{"compound": "Zr6NiSn2", "space_group": "P-62m", "method": "r2SCAN meta-GGA", "modulus of elasticity in shear [GPa]": 57.9, "Young modulus [GPa]": 149, "Poisson's ratio (μ)": 0.29, "mass density [g/cm3]": 7.23, "hydrostatic bulk modulus [GPa]": 116, "universal anisotropic index": 0.67}
{"compound": "Zr4GaSn", "space_group": "P4/mcc", "method": "r2SCAN meta-GGA", "modulus of elasticity in shear [GPa]": 67.9, "Young modulus [GPa]": 169, "Poisson's ratio (μ)": 0.24, "mass density [g/cm3]": 7.07, "hydrostatic bulk modulus [GPa]": 109, "universal anisotropic index": 0.31}
{"compound": "Sc6BiSb2Se3", "space_group": "C2/m", "method": "r2SCAN meta-GGA", "modulus of elasticity in shear [GPa]": 46.2, "Young modulus [GPa]": 115, "Poisson's ratio (μ)": 0.25, "mass density [g/cm3]": 5.75, "hydrostatic bulk modulus [GPa]": 75.2, "universal anisotropic index": 0.73}
{"compound": "CaInAlS4", "space_group": "Cmcm", "method": "r2SCAN meta-GGA", "modulus of elasticity in shear [GPa]": 18.7, "Young modulus [GPa]": 50.6, "Poisson's ratio (μ)": 0.35, "mass density [g/cm3]": 3.04, "hydrostatic bulk modulus [GPa]": 55.7, "universal anisotropic index": 2.8}
{"compound": "La6FeSn2", "space_group": "Fm-3m", "method": "r2SCAN meta-GGA", "modulus of elasticity in shear [GPa]": 21.8, "Young modulus [GPa]": 55.4, "Poisson's ratio (μ)": 0.27, "mass density [g/cm3]": 6.73, "hydrostatic bulk modulus [GPa]": 40.4, "universal anisotropic index": 1.7}
{"compound": "alpha-VIr", "space_group": "Cmmm", "method": "r2SCAN meta-GGA", "modulus of elasticity in shear [GPa]": 132, "Young modulus [GPa]": 342, "Poisson's ratio (μ)": 0.30, "mass density [g/cm3]": 14.9, "hydrostatic bulk modulus [GPa]": 280, "universal anisotropic index": 0.36}
{"compound": "La3NiIr2Zn3", "space_group": "P-62m", "method": "r2SCAN meta-GGA", "modulus of elasticity in shear [GPa]": 12.2, "Young modulus [GPa]": 35.0, "Poisson's ratio (μ)": 0.43, "mass density [g/cm3]": 9.51, "hydrostatic bulk modulus [GPa]": 80.3, "universal anisotropic index": 36}
{"compound": "LaRh4Ir2", "space_group": "I4/mmm", "method": "r2SCAN meta-GGA", "modulus of elasticity in shear [GPa]": 78.0, "Young modulus [GPa]": 209, "Poisson's ratio (μ)": 0.34, "mass density [g/cm3]": 13.6, "hydrostatic bulk modulus [GPa]": 222, "universal anisotropic index": 0.72}
{"compound": "Er2Fe3Si5", "space_group": "P4/mnc", "method": "r2SCAN meta-GGA", "modulus of elasticity in shear [GPa]": 109, "Young modulus [GPa]": 260, "Poisson's ratio (μ)": 0.19, "mass density [g/cm3]": 7.45, "hydrostatic bulk modulus [GPa]": 139, "universal anisotropic index": 0.13}
{"compound": "GdRh5", "space_group": "P6/mmm", "method": "r2SCAN meta-GGA", "modulus of elasticity in shear [GPa]": 81.5, "Young modulus [GPa]": 215, "Poisson's ratio (μ)": 0.32, "mass density [g/cm3]": 11.1, "hydrostatic bulk modulus [GPa]": 195, "universal anisotropic index": 0.17}
{"compound": "Nb2VPd", "space_group": "P4/mmm", "method": "r2SCAN meta-GGA", "modulus of elasticity in shear [GPa]": 28.7, "Young modulus [GPa]": 81.9, "Poisson's ratio (μ)": 0.43, "mass density [g/cm3]": 8.85, "hydrostatic bulk modulus [GPa]": 189, "universal anisotropic index": 0.32}
{"compound": "delafossite AgScO2", "space_group": "R-3m", "method": "r2SCAN meta-GGA", "modulus of elasticity in shear [GPa]": 39.7, "Young modulus [GPa]": 109, "Poisson's ratio (μ)": 0.37, "mass density [g/cm3]": 5.57, "hydrostatic bulk modulus [GPa]": 133, "universal anisotropic index": 7.1}
{"compound": "Ca2RhPd", "space_group": "P4/mmm", "method": "r2SCAN meta-GGA", "modulus of elasticity in shear [GPa]": 24.9, "Young modulus [GPa]": 66.8, "Poisson's ratio (μ)": 0.34, "mass density [g/cm3]": 5.89, "hydrostatic bulk modulus [GPa]": 69.3, "universal anisotropic index": 0.59}
{"compound": "SrAlSi", "space_group": "P-6m2", "method": "r2SCAN meta-GGA", "modulus of elasticity in shear [GPa]": 42.4, "Young modulus [GPa]": 102, "Poisson's ratio (μ)": 0.20, "mass density [g/cm3]": 3.17, "hydrostatic bulk modulus [GPa]": 52.1, "universal anisotropic index": 0.32}
{"compound": "Mg3Pd3Ga", "space_group": "R-3m", "method": "r2SCAN meta-GGA", "modulus of elasticity in shear [GPa]": 29.9, "Young modulus [GPa]": 81.3, "Poisson's ratio (μ)": 0.36, "mass density [g/cm3]": 6.41, "hydrostatic bulk modulus [GPa]": 96.2, "universal anisotropic index": 1.6}
{"compound": "Fe6Si2B", "space_group": "P-62m", "method": "r2SCAN meta-GGA", "modulus of elasticity in shear [GPa]": 105, "Young modulus [GPa]": 269, "Poisson's ratio (μ)": 0.28, "mass density [g/cm3]": 6.94, "hydrostatic bulk modulus [GPa]": 206, "universal anisotropic index": 0.34}
{"compound": "CuFe(PO4)2", "space_group": "R3", "method": "r2SCAN+U", "modulus of elasticity in shear [GPa]": 45.7, "Young modulus [GPa]": 123, "Poisson's ratio (μ)": 0.35, "mass density [g/cm3]": 3.64, "hydrostatic bulk modulus [GPa]": 131, "universal anisotropic index": 0.67}
{"compound": "Ba2GaF8", "space_group": "P-1", "method": "r2SCAN meta-GGA", "modulus of elasticity in shear [GPa]": 20.6, "Young modulus [GPa]": 54.8, "Poisson's ratio (μ)": 0.33, "mass density [g/cm3]": 5.11, "hydrostatic bulk modulus [GPa]": 53.3, "universal anisotropic index": 2.4}
{"compound": "MgNiCo5O12", "space_group": "P1", "method": "r2SCAN+U+rVV10", "modulus of elasticity in shear [GPa]": 57.2, "Young modulus [GPa]": 144, "Poisson's ratio (μ)": 0.26, "mass density [g/cm3]": 5.11, "hydrostatic bulk modulus [GPa]": 73.0, "universal anisotropic index": 6.1}
{"compound": "Sr2CaInN", "space_group": "P4/mmm", "method": "r2SCAN+rVV10", "modulus of elasticity in shear [GPa]": 32.0, "Young modulus [GPa]": 77.9, "Poisson's ratio (μ)": 0.22, "mass density [g/cm3]": 4.19, "hydrostatic bulk modulus [GPa]": 45.4, "universal anisotropic index": 0.16}
{"compound": "ordered Mg0.5Cd0.5Se", "space_group": "Pmc21", "method": "r2SCAN+rVV10", "modulus of elasticity in shear [GPa]": 15.2, "Young modulus [GPa]": 41.7, "Poisson's ratio (μ)": 0.37, "mass density [g/cm3]": 4.50, "hydrostatic bulk modulus [GPa]": 52.0, "universal anisotropic index": 0.16}
{"compound": "Ba8Ga7", "space_group": "P213", "method": "r2SCAN meta-GGA", "modulus of elasticity in shear [GPa]": 12.9, "Young modulus [GPa]": 32.6, "Poisson's ratio (μ)": 0.27, "mass density [g/cm3]": 4.78, "hydrostatic bulk modulus [GPa]": 23.4, "universal anisotropic index": 0.00}
{"compound": "Y6BiSb3As2", "space_group": "C2/m", "method": "r2SCAN+rVV10", "modulus of elasticity in shear [GPa]": 44.5, "Young modulus [GPa]": 110, "Poisson's ratio (μ)": 0.24, "mass density [g/cm3]": 6.20, "hydrostatic bulk modulus [GPa]": 69.6, "universal anisotropic index": 0.90}
{"compound": "Nb2VFe5B2", "space_group": "P4/mbm", "method": "r2SCAN meta-GGA", "modulus of elasticity in shear [GPa]": 138, "Young modulus [GPa]": 331, "Poisson's ratio (μ)": 0.20, "mass density [g/cm3]": 8.10, "hydrostatic bulk modulus [GPa]": 176, "universal anisotropic index": 0.45}
{"compound": "AlCrAsO6", "space_group": "P-31c", "method": "r2SCAN+U", "modulus of elasticity in shear [GPa]": 140, "Young modulus [GPa]": 346, "Poisson's ratio (μ)": 0.24, "mass density [g/cm3]": 5.06, "hydrostatic bulk modulus [GPa]": 217, "universal anisotropic index": 0.09}
{"compound": "LaP5", "space_group": "P21/m", "method": "r2SCAN meta-GGA", "modulus of elasticity in shear [GPa]": 26.0, "Young modulus [GPa]": 64.0, "Poisson's ratio (μ)": 0.23, "mass density [g/cm3]": 3.71, "hydrostatic bulk modulus [GPa]": 21.4, "universal anisotropic index": 6.0}
{"compound": "Mg3HfAu4", "space_group": "P4/mmm", "method": "r2SCAN meta-GGA", "modulus of elasticity in shear [GPa]": 36.3, "Young modulus [GPa]": 97.1, "Poisson's ratio (μ)": 0.34, "mass density [g/cm3]": 12, "hydrostatic bulk modulus [GPa]": 101, "universal anisotropic index": 2.0}
{"compound": "Ca2HfNbAs4", "space_group": "P2/m", "method": "r2SCAN meta-GGA", "modulus of elasticity in shear [GPa]": 54.4, "Young modulus [GPa]": 134, "Poisson's ratio (μ)": 0.23, "mass density [g/cm3]": 6.16, "hydrostatic bulk modulus [GPa]": 83.4, "universal anisotropic index": 0.87}
{"compound": "TiRuF6", "space_group": "R-3", "method": "r2SCAN+U", "modulus of elasticity in shear [GPa]": 29.7, "Young modulus [GPa]": 62.5, "Poisson's ratio (μ)": 0.05, "mass density [g/cm3]": 4.19, "hydrostatic bulk modulus [GPa]": 19.6, "universal anisotropic index": 5.8}
{"compound": "CrNi5P", "space_group": "P4/mmm", "method": "r2SCAN meta-GGA", "modulus of elasticity in shear [GPa]": 82.8, "Young modulus [GPa]": 218, "Poisson's ratio (μ)": 0.32, "mass density [g/cm3]": 7.89, "hydrostatic bulk modulus [GPa]": 199, "universal anisotropic index": 0.40}
{"compound": "Ti4Al2CN", "space_group": "P-3m1", "method": "r2SCAN meta-GGA", "modulus of elasticity in shear [GPa]": 122, "Young modulus [GPa]": 291, "Poisson's ratio (μ)": 0.19, "mass density [g/cm3]": 4.19, "hydrostatic bulk modulus [GPa]": 155, "universal anisotropic index": 0.07, "expt.": "Ti2AlC0.5N0.5 (alloy, 211 MAX phase, P63/mmc): density = 4.2 g/cm³; Ti2AlC0.5N0.5 (alloy, MAX phase, hexagonal, P63/mmc): shear modulus = 123 GPa, Young's modulus = 290 GPa, Poisson's ratio = 0.18; Ti2AlC0.5N0.5 (alloy, P63/mmc): bulk modulus = 152 GPa (300 K, resonant ultrasound spectroscopy)"}
{"compound": "Fe6Ni2Pt", "space_group": "C2/m", "method": "r2SCAN meta-GGA", "modulus of elasticity in shear [GPa]": 54.9, "Young modulus [GPa]": 150, "Poisson's ratio (μ)": 0.37, "mass density [g/cm3]": 9.88, "hydrostatic bulk modulus [GPa]": 190, "universal anisotropic index": 7.8}